{"formula": "rhombohedral Sb", "case": "(0001) plane strained biaxially by -1%", "expt.": "unstrained Sb (R-3m): highest zone-centre phonon 150.8 cm⁻¹ (single crystal, 290 K, femtosecond pump-probe reflectivity)", "xc": "SevenNet-0 (machine-learned potential)", "remark": "without LO-TO splitting", "ω_max(Γ) [cm⁻¹]": 140}
{"formula": "AlB2-type TiB2", "sg": "P6/mmm, no. 191", "case": "7.5 GPa", "xc": "PET-OMAD-S (machine-learned potential)", "remark": "without LO-TO splitting", "ω_max(Γ) [cm⁻¹]": 921}
{"formula": "alpha-quartz-type BeF2", "xc": "PET-OMAD-S (machine-learned potential)", "remark": "without LO-TO splitting", "ω_max(Γ) [cm⁻¹]": 858}
{"formula": "NbRuAl2", "sg": "I-4m2, no. 119", "xc": "PET-OMat-S (machine-learned potential)", "remark": "without LO-TO splitting", "ω_max(Γ) [cm⁻¹]": 348}